Simulation summary

| Formula | Space group | System | Functional | Remark | Result | observed |
|---|---|---|---|---|---|---|
| L21 Ni2ZnGe | - | at 3 gigapascals | rev-vdW-DF2 | - | theoretical bandgap 0.00 eV | - |
| yttrium scandium aluminum nitride YScAlN3 | P3m1, no. 156 | - | PET-OMat-S (machine-learned potential) | - | average volume per atom 11.5 Å³/atom | - |
| indium gallium aluminum antimonide In2Ga2AlSb5 | C222, no. 21 | - | PET-OMAD-S (machine-learned potential) | - | average volume per atom 31.0 Å³/atom | - |
| In1 Sb1 Se2 Te1 | - | freestanding sheet, using the SbGaSe2Te cell parameters | HSE06 hybrid DFT | - | theoretical direct band gap 1.620 eV | - |
| Ca3 O1 Si1 | Imma, no. 74 | (001) plane strained biaxially by -2% | DFT (PBE) | - | average volume per atom 20.5 Å³/atom | unstrained Ca3 O1 Si1 (Pnma): volume 20.98 Å³/atom (diffraction) |
| indium fluoride InF3 | Pm-3m, no. 221 | using the ScF3 cell parameters | BLYP | - | CBM effective mass 0.42 m0 | - |
| C8 Si7 Zr1 | P3m1, no. 156 | - | HSE06@PBE | - | theoretical bandgap 1.74 eV | - |
| InGaS2Te | Imm2 | - | r2SCAN meta-GGA | - | calculated density 4.302 g cm⁻³; avg. NN distance rNN 2.413 Å; lattice parameter a 7.186 Å; length of lattice vector b 7.603 Å; unit-cell parameter c 10.63 Å; average of the 4 shortest interatomic distances from the In site 2.575 Å | - |
| bismuth oxide Bi2O3 | Fdd2, no. 43 | (010) plane strained biaxially by +2% | DFT (PBEsol) | - | first-shell O bond distance (max.) 2.272 Å; out-of-plane strain ε⊥ for the (010) orientation -1.432 % | - |
| Mo1 S1 Se3 V1 | P3m1, no. 156 | at 3 gigapascals | DFT-LDA | - | theoretical bandgap 0.00 eV | - |
| Sn2CO6 | C2 | - | DFT (PBE) | - | calculated density 4.701 g cm⁻³; avg. NN distance rNN 1.647 Å; lattice parameter a 8.038 Å; length of lattice vector b 5.112 Å; ∠(a, c) of the conventional cell 92.64 deg; average of the 4 shortest interatomic distances from the Sn site 1.978 Å | - |
| wurtzite MgS | P63mc | - | HSE06 hybrid DFT | - | theoretical direct band gap 4.548 eV | - |
| cadmium scandium sulfide CdSc2S4 | Ama2, no. 40 | - | r2SCAN meta-GGA | doubtful: it includes the strain energy of another functional's geometry | relative energy vs. I-4 ordering -48.84 meV per atom | - |
| lithium bismuth oxide LiBiO3 | R-3c, no. 167 | using the LiNbO3 cell parameters | DFT (PBEsol) | doubtful: two programs disagree under PBEsol | direction-averaged hole mass mh (harmonic mean) 2.189 m0 | - |
| NaBiTe2 | Fdd2 | - | DFT (PBEsol) | - | E_form -0.48 eV/atom | - |
| inverse perovskite Sr3SnO | - | uniaxial [110] strain of -2% | PET-MAD-S 1.6 (machine-learned potential) | - | average volume per atom 27.1 Å³/atom | - |
| SnSi3C2Ge2 | Pmm2 | - | PW91 | - | N(E) within ~0.2 eV of EF 0.228 states/eV per atom | - |
| Se1 Te1 Ti1 | - | freestanding sheet | DFT (PBEsol) | doubtful | vacuum work function 5.10 eV | - |
| ruthenium cobalt nickel silicide RuCoNiSi6 | P3m1, no. 156 | (0001) plane strained biaxially by +1.5% | DFT-LDA | doubtful | out-of-plane strain ε⊥ for the (0001) orientation -1.040 % | - |
| C3 Si5 W4 | Cm, no. 8 | - | PET-MAD-S 1.6 (machine-learned potential) | - | E_form 0.39 eV/atom | - |
| As1 P2 | C2/m, no. 12 | - | r2SCAN+rVV10 | - | N(E) within ~0.4 eV of EF 0.331 states/eV per atom | - |
| Al4 P1 Sb3 | P-43m, no. 215 | uniaxial [111] strain of +1% | PBE+D3 | - | direction-averaged hole mass mh (harmonic mean) 0.197 m0; strain energy Es 0.726 meV per atom; axial stress under uniaxial loading (tensile positive) 1.018 GPa | - |
| calcium lead zirconium oxide CaPbZr2O6 | Pmm2, no. 25 | - | r2SCAN meta-GGA | - | theoretical direct band gap 3.710 eV | - |
| Br6 K2 Se1 | Fm-3m, no. 225 | - | HSE06@PBE | - | theoretical direct band gap 2.856 eV | - |